crystal  symmetry  system  method  remark  result  measured
L10 NiPt  -  -  DFT-PBE  -  net magnetic moment 0.56 μB/atom  Ni0.5Pt0.5 (alloy, Fm-3m): saturation moment per atom = 0.22 μB (average moment per atom)
MgZnTe2  #160  at 1 GPa  DFT-PBEsol  -  lattice constant a 4.370 Å; lattice constant c 21.67 Å; density 4.794 g/cm³; mean distance to the nearest neighbour 2.652 Å; shortest distance from Mg to its first shell of neighbours 2.722 Å; longest distance from Mg to its first shell of neighbours 2.766 Å  -
Au4SnSb  R3  at 2 GPa  DFT-r2SCAN  -  volume 20.4 Å³/atom  -
MgSnPbBr6  #149  at 6 GPa  DFT-PBEsol  -  calculated smallest direct gap 1.660 eV  -
InGa3P3As  #8  -1% biaxial strain in the (001) plane  DFT (LDA)  -  mean electron effective mass 0.07 m_e  -
Sr2VNbO6  #123  -0.75% biaxial strain in the (001) plane  PET-OMat-S (machine-learned potential)  -  energy relative to the unstrained cell 1.556 meV/atom; mean in-plane stress, positive in tension -2.546 GPa  -
Sr3TiV2O9  #164  -  PBE+U  -  lattice constant a 5.610 Å; lattice constant c 13.80 Å  -
Pb2TiSnO6  #123  -  SevenNet-l3i5+D3(BJ) (machine-learned potential)  -  bulk modulus 160 GPa  -
silicon carbide  #156  +3% uniaxial strain along [0001]  DFT-PBEsol  without LO-TO splitting  highest zone-center phonon frequency 873 cm-1  unstrained SiC (3-layer polytype, F-43m): highest zone-centre phonon = 795 cm⁻¹ (Raman)
WAsBr  #187  at 3 GPa  optB88-vdW  -  density of states within about 0.2 eV of the Fermi level 0.730 states/eV per atom  -
Pt4SSe4Te3  #156  -  PBE+D3(BJ)  -  volume 20.9 Å³/atom  -
K2PbSnCl6  P4/mmm  -  PBE+SOC  doubtful: it includes the strain energy of another functional's geometry  formation energy -1.49 eV/atom  -
Si2CN4  #41  +2.4% biaxial strain in the (001) plane  PBE+D3  -  calculated smallest direct gap 4.375 eV  -
InGaAlP3  #8  +1% uniaxial strain along [010]  PBE+D3(BJ)  -  mean electron effective mass 0.38 m_e  -
Ge2PbC3  P3m1  -2.25% uniaxial strain along [0001], other dimensions held  DFT-r2SCAN  -  density of states within about 0.2 eV of the Fermi level 0.094 states/eV per atom; energy relative to the unstrained cell 6.518 meV/atom; uniaxial stress, positive in tension -6.806 GPa  -
AlBNP  #187  +1.5% biaxial strain in the (0001) plane  PBE+D3(BJ)  without LO-TO splitting  highest zone-center phonon frequency 967 cm-1  -